Computed values

[HSE06+D3] C9H8BrNO2 (space group P-1), at 4 GPa: calculated minimum vertical band gap = 2.486 eV, harmonic average of the effective mass of holes over crystal directions = 0.979 m0
[DFT-HSE06] CdHgZn2S4 (space group I-42m), on the lattice of MgHgZn2S4: calculated minimum vertical band gap = 2.132 eV
[SCAN+rVV10] Mg4HgPbSe4Te2 (space group Cm, No. 8), -3% isotropic strain within the (010) plane: calculated minimum vertical band gap = 1.657 eV
[DFT (LDA)] HfSnS4 (hafnium tin sulfide) (space group P-3m1, No. 164): calculated minimum vertical band gap = 1.544 eV
[DFT-PBEsol] LaHfNO2 (space group Imma, No. 74), 2.5 GPa: calculated minimum vertical band gap = 2.240 eV; vs experimental value: LaHfNO2 (Pnma) at ambient pressure: band gap = 3.35 eV
[HSE12] Cu2CdSiS2Te2 (space group C2): calculated minimum vertical band gap = 1.943 eV, median of the energy distribution of optical transitions = 5.598 eV
[DFT-PBEsol] ordered Ga2.5Al0.5N2P (space group R3, No. 146): calculated minimum vertical band gap = 0.466 eV
[PBE0@PBE] epsilon-TeI4, under uniaxial strain of +1.5% in the [001] direction: calculated minimum vertical band gap = 3.122 eV
[DFT-PBEsol] ordered LiTaSe0.5Te1.5 (space group P3m1, No. 156), 1 GPa: calculated minimum vertical band gap = 0.917 eV
[DD-PBE0] BaSr2AlO4F (space group I4/mcm, No. 140), -2.4% biaxial (110) strain at constant perpendicular cell length: calculated minimum vertical band gap = 7.515 eV
[PBEsol+D3(BJ)] Ga3Se2S (space group P3m1, No. 156), +0.75% isotropic strain within the (0001) plane: calculated minimum vertical band gap = 0.702 eV
[MS2] AuAlSe2 (space group R-3m): calculated minimum vertical band gap = 2.011 eV
[r2SCAN+rVV10] SrGe2Br6 (space group C2/m): calculated minimum vertical band gap = 2.897 eV
[SCAN] NaBe4P3 (sodium beryllium phosphide) (space group R-3m, No. 166), lattice parameters set to NaBe4As3 values: calculated minimum vertical band gap = 2.224 eV
[WC] CaMgGe2P4 (space group I-4, No. 82): calculated minimum vertical band gap = 0.969 eV
[HSE06+D3] LiH3NCl (space group P21, No. 4): calculated minimum vertical band gap = 6.581 eV, harmonic average of the effective mass of holes over crystal directions = 1.755 m0
[DFT-HSE06] ordered Hg0.375Mg0.625S0.875Se0.125 (space group P3m1, No. 156): calculated minimum vertical band gap = 1.641 eV, harmonic average of the effective mass of holes over crystal directions = 0.459 m0
[DFT-r2SCAN] Rb4HfSe4 (rubidium hafnium selenide) (space group I-42m, No. 121), +2.25% isotropic strain within the (001) plane: calculated minimum vertical band gap = 2.613 eV
[DFT-HSE06] ordered Sr0.5Ca0.5PdO3 (space group Amm2, No. 38): calculated minimum vertical band gap = 2.236 eV
[DFT-HSE06] Ge2SnSi3C6 (space group P1): calculated minimum vertical band gap = 1.987 eV
[AM05] ordered Al0.25Ga0.75N (space group Amm2, No. 38), lattice parameters set to AlIn3N4 values: calculated minimum vertical band gap = 0.860 eV; vs experimental value: Al0.25Ga0.75N (alloy, P63mc): band gap = 3.95 eV (film, 106 nm, 300 K, spectroscopic ellipsometry)
[OFR2] C3H6N8O (space group P21/c, No. 14), 4 GPa: calculated minimum vertical band gap = 2.925 eV
[TASK] Na2Ba2UO2S4 (space group P-1), +3.6% uniaxial strain along [001]: calculated minimum vertical band gap = 1.812 eV
[DD-PBE0+SOC] Te2BiAsCl2 (space group Cm, No. 8) (remark: doubtful: the k-points may have missed a band edge, or a crossing of bands): calculated minimum vertical band gap = 0.987 eV
[DFT-PBEsol] ZnSiO3 (space group Cmcm, No. 63): calculated minimum vertical band gap = 3.163 eV
[TPSSh] ordered CdSi0.5Ge0.5P1.5Sb0.5 (space group P1, No. 1): calculated minimum vertical band gap = 1.302 eV
[GW (G0W0@r2SCAN)] AlTaO4 (space group Cmcm): calculated minimum vertical band gap = 6.621 eV
[DFT-HSE06] 8H-SiC, -2.4% biaxial (11-20) strain at constant perpendicular cell length: calculated minimum vertical band gap = 3.844 eV, harmonic average of the effective mass of holes over crystal directions = 0.561 m0, E_strain = 23.66 meV/atom, ⟨σ∥⟩ (tension positive) = -15.99 GPa; vs experimental value: SiC (6H, P63mc): hole mass = 1 m_e (p-type, Hall measurements); unstrained SiC (3C, F-43m): smallest direct gap = 5.8 eV (X5v-X1c critical point transition, assigned with band calculation, reflectivity)
[evGW0@r2SCAN] Sc2In2P3F3 (space group C2, No. 5), under uniaxial strain of -1.5% in the [010] direction: calculated minimum vertical band gap = 1.630 eV
[TASK] C24H18N6 (space group P-1, No. 2), +2.4% isotropic strain within the (010) plane: calculated minimum vertical band gap = 0.274 eV
[DFT-HSE06] Ga2B6N5P3 (space group P3m1, No. 156): calculated minimum vertical band gap = 1.333 eV
[HSE12] La2SnBr2 (lanthanum tin bromide) (space group R-3m, No. 166): calculated minimum vertical band gap = 1.025 eV